First-principles data

## LiSrPd (space group P4/nmm)
r2SCAN results
lightness (L*): 73
a* coordinate in CIELAB color space: 4
CIELAB b*: -1
C*: 4

## aluminum arsenate (space group I-4)
r2SCAN results
theoretical direct-gap volume deformation potential a_V: -2.30 eV
B: 22.2 GPa
experiment: AlAsO4 (low-quartz type, P3121): bulk modulus = 36 GPa (single crystal, single-crystal X-ray diffraction in diamond-anvil cell)

## VMoCr2 intermetallic (space group Fm-3m)
r2SCAN results
optical reflectivity R at 450 nm: 59 %
optical reflectivity R at 550 nm: 61 %
optical reflectivity R at 633 nm: 57 %
optical reflectivity R at 650 nm: 56 %

## TiRh3Zn2 intermetallic (space group P4/mmm)
r2SCAN results
unscreened free-carrier plasma energy ħω_p: 3.97 eV
lowest principal unscreened plasma frequency: 3.87 eV
energy of the lowest-lying plasmon: 13.08 eV
solar absorptance of an opaque sample: 44 %
VLT (10 nm film): 24 %
hyperbolic bandwidth: 0.00 eV

## calcium thiocyanate (space group C2/c)
r²SCAN+SOC results
VB spin splitting: 0.00 meV
linear-in-k valence-band spin-splitting parameter: 0.00 eV Å
spin-orbit-induced spin splitting in the conduction band: 0.00 meV
coefficient α of the linear-in-k spin splitting in the conduction band: 0.00 eV Å

## Ti2Pt9Au (space group P4/mmm)
r2SCAN results
remark: metallic, and in good metals electrons carry most of the heat
bulk-to-shear modulus ratio: 2.86
speed of sound (longitudinal): 4.40 km s⁻¹
shear-wave speed c_s: 2.15 km s⁻¹
Debye-averaged speed of sound: 2.42 km s⁻¹
Debye temperature: 290 K
minimal lattice thermal conductivity (k_min): 0.79 W/(m·K)

## C12H10Eu2O16 (space group P-1)
r²SCAN+rVV10 results
elastic constant C11: 53.1 GPa
elastic constant C12: 40.0 GPa
elastic constant C13: 27.1 GPa
elastic constant C22: 88.0 GPa
elastic constant C23: 49.9 GPa
elastic constant C33: 102 GPa

## RhPd3Pt3 (space group R-3)
r2SCAN results
mean atoms-in-molecules (AIM) charge on Rh: 0.24 e
mean atoms-in-molecules (AIM) charge on Pd: 0.06 e
mean atoms-in-molecules (AIM) charge on Pt: -0.14 e